| formula | space group | functional | remark | result | measured |
|---|---|---|---|---|---|
| chalcopyrite AgAlS2 | I-42d | r²SCAN | - | hole mass in the heaviest direction 3.55 mₑ; holes' distance to the next band at their edge 0.40 eV; least vertical distance from the electrons' band to the next, near its edge 0.65 eV; holes' least distance to the next band, among the states near their edge 0.24 eV; distance from the electrons' edge to the other spin's 0.00 eV; distance from the holes' edge to the other spin's 0.00 eV | - |
| SbAsTe3 | P3m1 | r²SCAN | - | hole mass in the heaviest direction 0.26 mₑ; holes' distance to the next band at their edge 1.01 eV; electrons' least distance to the next band, among the states near their edge 0.27 eV; holes' least distance to the next band, among the states near their edge 0.46 eV; complexity factor of the electrons in r2SCAN 9.4 | - |
| YGeSbO6 | R3 | a calculation of effective masses (r2SCAN on HSE06's structure, without spin-orbit coupling) | or more | hole mass in the heaviest direction 50 mₑ | - |
| Mg2InSbO6 | R3 | r²SCAN | - | hole mass in the heaviest direction 4.87 mₑ; holes' distance to the next band at their edge 0.18 eV; electrons' least distance to the next band, among the states near their edge 3.86 eV; holes' least distance to the next band, among the states near their edge 0.02 eV; distance from the electrons' edge to the other spin's 0.00 eV; distance from the holes' edge to the other spin's 0.00 eV | - |
| BaCrSe2 | Cmcm | r²SCAN | - | hole mass in the heaviest direction 5.66 mₑ; holes' distance to the next band at their edge 0.06 eV; electrons' least distance to the next band, among the states near their edge 0.23 eV; holes' least distance to the next band, among the states near their edge 0.00 eV | - |
| Ba2BiNbO6 | R-3 | r²SCAN | - | hole mass in the heaviest direction 0.53 mₑ; holes' distance to the next band at their edge 1.95 eV; electrons' least distance to the next band, among the states near their edge 0.28 eV; holes' least distance to the next band, among the states near their edge 1.52 eV | - |
| In3SCl | R3c | r2SCAN+rVV10 | - | hole mass in the heaviest direction 2.53 mₑ; holes' distance to the next band at their edge 0.92 eV; electrons' least distance to the next band, among the states near their edge 0.12 eV; holes' least distance to the next band, among the states near their edge 0.45 eV; mean mass of the heavier carrier 1.75 mₑ | - |
| Cd4P2Se | P42/nmc | r²SCAN | - | hole mass in the heaviest direction 0.61 mₑ; holes' distance to the next band at their edge 0.08 eV; electrons' least distance to the next band, among the states near their edge 1.05 eV; holes' least distance to the next band, among the states near their edge 0.00 eV; mean mass of the heavier carrier 0.55 mₑ | - |
| MgZnAs4 | F222 | r²SCAN | - | hole mass in the heaviest direction 0.94 mₑ; density-of-states mass of the holes 0.37 mₑ; holes' distance to the next band at their edge 0.62 eV; holes' least distance to the next band, among the states near their edge 0.51 eV; mean mass of the heavier carrier 0.34 mₑ | - |
| Tl12V4As2O21 | P-31m | r²SCAN | - | hole mass in the heaviest direction 1.38 mₑ; holes' distance to the next band at their edge 0.20 eV; electrons' least distance to the next band, among the states near their edge 0.00 eV; holes' least distance to the next band, among the states near their edge 0.11 eV; distance from the electrons' edge to the other spin's 0.00 eV; distance from the holes' edge to the other spin's 0.00 eV | - |
| MnVTe2 | R-3m | r2SCAN+rVV10 | - | hole mass in the heaviest direction 1.19 mₑ; holes' distance to the next band at their edge 0.29 eV; electrons' least distance to the next band, among the states near their edge 0.80 eV; holes' least distance to the next band, among the states near their edge 0.19 eV | - |
| ZnScGaO4 | R3m | a calculation of effective masses (r2SCAN on HSE06's structure, without spin-orbit coupling) | or more | hole mass in the heaviest direction 50 mₑ | - |
| MgIn2Se4 | R-3m | a calculation of effective masses (r2SCAN on HSE06's structure, without spin-orbit coupling) | or more | hole mass in the heaviest direction 50 mₑ | - |
| NaCN | Imm2 | r2SCAN+rVV10 | or more | hole mass in the heaviest direction 50 mₑ | - |
| NbO2Cl | P21/m | r2SCAN+rVV10 | - | hole mass in the heaviest direction 5.40 mₑ; holes' distance to the next band at their edge 0.00 eV; electrons' least distance to the next band, among the states near their edge 0.16 eV; holes' least distance to the next band, among the states near their edge 0.00 eV; mean electron mass within the layers 0.55 mₑ | - |
| CsCd4As2I3 | P-4m2 | r2SCAN+rVV10 | - | hole mass in the heaviest direction 49.42 mₑ; holes' distance to the next band at their edge 0.02 eV; electrons' least distance to the next band, among the states near their edge 0.90 eV; holes' least distance to the next band, among the states near their edge 0.00 eV; distance from the electrons' edge to the other spin's 0.00 eV; distance from the holes' edge to the other spin's 0.00 eV | - |
| Cs2TlScI6 | Fm-3m | r²SCAN | - | hole mass in the heaviest direction 1.295 mₑ; holes' distance to the next band at their edge 0.25 eV; mean mass of the heavier carrier 5.23 mₑ; ratio of the heavier carrier's mean mass to the lighter one's 4.04 | - |
| La2SiO4Te | Pbcm | r²SCAN | - | hole mass in the heaviest direction 5.98 mₑ; holes' distance to the next band at their edge 0.12 eV; electrons' least distance to the next band, among the states near their edge 0.00 eV; holes' least distance to the next band, among the states near their edge 0.00 eV; distance from the electrons' edge to the other spin's 0.00 eV; distance from the holes' edge to the other spin's 0.00 eV | - |
| LiGaBr4 | P21/c | r2SCAN+rVV10 | - | hole mass in the heaviest direction 10.22 mₑ; holes' distance to the next band at their edge 0.08 eV; electrons' least distance to the next band, among the states near their edge 0.21 eV; holes' least distance to the next band, among the states near their edge 0.00 eV; distance from the electrons' edge to the other spin's 0.00 eV; distance from the holes' edge to the other spin's 0.00 eV | - |
| Cd2Ga5As5I4 | Imm2 | r2SCAN+rVV10 | or more | hole mass in the heaviest direction 50 mₑ | - |
| Ba4HfSn3O12 | Im-3m | r²SCAN | - | hole mass in the heaviest direction 2.01 mₑ; holes' distance to the next band at their edge 0.00 eV; electrons' least distance to the next band, among the states near their edge 2.30 eV; holes' least distance to the next band, among the states near their edge 0.00 eV; distance from the electrons' edge to the other spin's 0.00 eV; distance from the holes' edge to the other spin's 0.00 eV | - |
| TlGe2IBr4 | I4/mcm | r2SCAN+rVV10 | - | hole mass in the heaviest direction 2.57 mₑ; holes' distance to the next band at their edge 0.37 eV; electrons' least distance to the next band, among the states near their edge 0.92 eV; holes' least distance to the next band, among the states near their edge 0.12 eV | - |
| CaGa2SiO6 | P21 | r²SCAN | or more | hole mass in the heaviest direction 50 mₑ | - |
| r-BS | R-3m | r2SCAN+rVV10 | - | hole mass in the heaviest direction 1.71 mₑ; holes' distance to the next band at their edge 1.80 eV; electrons' least distance to the next band, among the states near their edge 0.46 eV; holes' least distance to the next band, among the states near their edge 1.72 eV | hole mass 0.93 m_e (in the basal plane, 295 K, micro-ARPES) |